Computed values

Si2BP [I-42d] was studied in HSE06, without spin-orbit coupling, where its calculated absorber band gap in the cell equals 0.95 eV.

Within HSE06, with r2SCAN's spin-orbit correction and a shift set by hand, monoclinic YAlSe₃ [Pm] (light: 520, lifetime: 1, gap: HSE06, bands: semilocal, shift: -0.23) (remark: with an input set by hand) is found to have a calculated absorber band gap in the cell of 2.14 eV.

orthorhombic AgMgGaSe₃ [C222₁] (light: 520, lifetime: 1, gap: HSE06, bands: semilocal) was studied in HSE06, with r2SCAN's spin-orbit correction, where its calculated absorber band gap in the cell equals 2.01 eV.

Within HSE06, with r2SCAN's spin-orbit correction, orthorhombic silicon diarsenide is found to have a calculated absorber band gap in the cell of 1.50 eV.

Within HSE06, with r2SCAN's spin-orbit correction, Ti2SnO6 [P-31m] is found to have a calculated absorber band gap in the cell of 3.47 eV.

In experiments on GeSe0.5S0.5 (alloy, Pnma), the band gap is 1.28 eV (optical absorption). Within HSE06, with r2SCAN's spin-orbit correction, triclinic ordered GeSe₀.₅S₀.₅ [P1̄] (light: sun, lifetime: 1, gap: HSE06, bands: semilocal) is found to have a calculated absorber band gap in the cell of 1.53 eV.

Within HSE06, with r2SCAN's spin-orbit correction, monoclinic Cu₂MgSiTe₃S [Cm] is found to have a calculated absorber band gap in the cell of 1.70 eV.

In the lab, OsSi (P213) shows a band gap of 0.34 eV (cubic FeSi type, 300 K). Within HSE06, with r2SCAN's spin-orbit correction, FeSi-type osmium monosilicide [P2₁3] is found to have a calculated absorber band gap in the cell of 0.82 eV.

tetragonal Mg₂SnGeP₄ [I4̄] (light: 520, lifetime: 1, gap: HSE06, bands: semilocal, shift: -0.21) was studied in HSE06, with r2SCAN's spin-orbit correction and a shift set by hand (remark: with an input set by hand), where its calculated absorber band gap in the cell equals 2.05 eV.

Experiment gives CdTe0.2Se0.8 (alloy, P63mc) a band gap of 1.56 eV (film, optical absorption). tetragonal ordered CdTe₀.₂Se₀.₈ [I4̄] (light: lamp, lifetime: 1, gap: HSE06, bands: semilocal) was studied in HSE06, with r2SCAN's spin-orbit correction, where its calculated absorber band gap in the cell equals 1.29 eV.

Within HSE06, with r2SCAN's spin-orbit correction, orthorhombic MgGeAsP [I2₁2₁2₁] (light: 520, lifetime: 1, gap: HSE06, bands: semilocal) is found to have a calculated absorber band gap in the cell of 1.91 eV.

Within HSE06, with r2SCAN's spin-orbit correction, GeSi7 [P-43m] is found to have a calculated absorber band gap in the cell of 0.93 eV.

Measurements on Tl4GeS4 (phase not stated) find a band gap of 2.1 eV. monoclinic Tl₄GeS₄ [Cc] was studied in HSE06, with r2SCAN's spin-orbit correction, where its calculated absorber band gap in the cell equals 2.25 eV.

Within HSE06, with r2SCAN's spin-orbit correction, orthorhombic Cd₄BeTe₅ [Imm2] (light: lamp, lifetime: 1, gap: HSE06, bands: semilocal) is found to have a calculated absorber band gap in the cell of 1.63 eV.

Ag2TeS3 [Cc] was studied in HSE06, with r2SCAN's spin-orbit correction, where its calculated absorber band gap in the cell equals 1.93 eV.

trigonal Sr₅Bi₂Te₂S₆ [P3̄m1] was studied in HSE06, with r2SCAN's spin-orbit correction, where its calculated absorber band gap in the cell equals 0.69 eV.

Within HSE06, with r2SCAN's spin-orbit correction, monoclinic palladium diarsenide (PdAs₂) [C2/c] is found to have a calculated absorber band gap in the cell of 0.82 eV.

Experimentally, MoSe2 (P63/mmc) has a band gap of 1.1 eV (2H, indirect). Within HSE06, with r2SCAN's spin-orbit correction, 2H-molybdenum(IV) selenide is found to have a calculated absorber band gap in the cell of 1.47 eV.

tetragonal Be₂SnGeAs₄ [I4̄] was studied in HSE06, with r2SCAN's spin-orbit correction, where its calculated absorber band gap in the cell equals 1.19 eV.

orthorhombic ZnSb₂O₅ [Pbca] was studied in HSE06, with r2SCAN's spin-orbit correction, where its calculated absorber band gap in the cell equals 2.54 eV.

In experiments on NiAs2 (β, rammelsbergite, marcasite type, Pnnm), the band gap is 0.05 eV (ceramic, approximate thermal gap from 400-500 K data, sintered sample, resistivity versus temperature). monoclinic nickel diarsenide (NiAs₂) [C2/c] was studied in HSE06, with r2SCAN's spin-orbit correction, where its calculated absorber band gap in the cell equals 1.19 eV.

When Sb2Se1.5S1.5 (alloy, Pnma) is measured, the band gap is 1.33 eV (nanostructure, optical absorption). orthorhombic ordered Sb₂Se₁.₅S₁.₅ [Pmc2₁] was studied in HSE06, with r2SCAN's spin-orbit correction, where its calculated absorber band gap in the cell equals 1.61 eV.

tetragonal Ga₄SnSb₂Te [I4̄2m] was studied in HSE06, with r2SCAN's spin-orbit correction, where its calculated absorber band gap in the cell equals 0.60 eV.

LiPbCl3 [Cmcm] (light: lamp, lifetime: 1, gap: HSE06, bands: semilocal) was studied in HSE06, with r2SCAN's spin-orbit correction, where its calculated absorber band gap in the cell equals 4.11 eV.